First-principles data

Formula & Symmetry & System & Functional & Remark & Result & experiment \\
\hline
GaTeCl & #58 & - & G0W0 with the Wannier-Mott model (from r2SCAN) & with the binding by the Wannier-Mott model & calculated G0W0+BSE optical gap 3.32 eV; lowest direct exciton energy (G0W0+BSE) 3.35 eV & - \\
AsTe$_{5}$ & #164 & spin-paired calculation & r2SCAN+rVV10 & - & density 6.65 g cm⁻³; cohesive energy E$_{c}$ 2.50 eV/atom; density of states at the Fermi level 0.535 per eV per atom & - \\
potassium tungsten oxide (K$_{2}$WO$_{4}$) & #12 & - & HSE06 & - & calculated minimum vertical gap between the valence and conduction bands 6.40 eV & - \\
calcium manganese oxide (Ca$_{2}$MnO$_{4}$) & #139 & - & r2SCAN & - & calculated minimum vertical gap between the valence and conduction bands 1.38 eV & - \\
TaAsTe & #71 & - & r2SCAN+rVV10 & - & density 10.15 g cm⁻³; decomposition energy (negative if stable) 88 meV per atom; cohesive energy E$_{c}$ 5.04 eV/atom; density of states at the Fermi level 0.44 per eV per atom & - \\
olivine-type BeNa$_{2}$F$_{4}$ & - & - & diffusion Monte Carlo on cohesion (with LDA's fixed nodes, against r2SCAN+rVV10) & - & cohesive energy correction ΔE$_{coh}$ from diffusion quantum Monte Carlo -0.07 eV/atom & - \\
C$_{6}$O$_{2}$F$_{4}$ & #14 & - & r2SCAN+rVV10 & - & density 2.17 g cm⁻³; decomposition energy (negative if stable) 407 meV per atom; cohesive energy E$_{c}$ 5.41 eV/atom & - \\
MnCo8 & I4/mmm & - & r2SCAN+DMFT at 600 K with a fixed double counting & - & smaller of the magnetic-ion shares of the valence and conduction band edge states in DMFT, taken as 0 when no gap exists or a wide band sets it 0.00 % & - \\
Fe$_{5}$SiB$_{2}$ & #140 & u: 7.6, double counting: fixed, bands: r2scan, kelvin: 600 & r2SCAN+DMFT at 600 K with U = 7.6 eV and a fixed double counting, paramagnetic & - & band gap of the paramagnetic state from DMFT 0.0 eV; largest long-lived local moment along one axis in paramagnetic DMFT 0.83 μ_B; maximum DMFT instantaneous local moment √⟨m_z²⟩ 1.89 μ_B & Fe5SiB2 (I4/mcm): band gap = 0 eV (metallic, no gap) \\
zirconium selenide (ZrSe$_{3}$) & #11 & carriers: electrons & HSE06 with spin-orbit coupling where it matters, over all directions & - & electron effective mass 0.33 m_e & - \\
SrZr(BO3)2 & R-3 & - & r2SCAN & - & shear modulus μ 48 GPa; Young modulus 127 GPa & - \\
pilsenite (Bi$_{4}$Te$_{3}$) & - & (10$\bar{1}$7) slab & r2SCAN+D4 & - & γ$_{surf}$ 0.4 J/m2 & - \\
strontium yttrium fluoride (SrY$_{2}$F$_{8}$) & #12 & - & r2SCAN & - & volume 13 Å³ per atom & - \\
In$_{2}$GeSe & #115 & - & r2SCAN & - & density 5.34 g cm⁻³; decomposition energy (negative if stable) 13 meV per atom; cohesive energy E$_{c}$ 3.13 eV/atom & - \\
silver zinc indium telluride (AgZn$_{2}$InTe$_{4}$) & #121 & - & G₀W₀@r2SCAN (with r2SCAN's spin-orbit coupling added) & - & calculated G0W0+SOC direct–fundamental gap difference 0.00 eV & - \\
sodium nitride (NaN$_{3}$) & #166 & - & r2SCAN & - & volume 14 Å³ per atom & - \\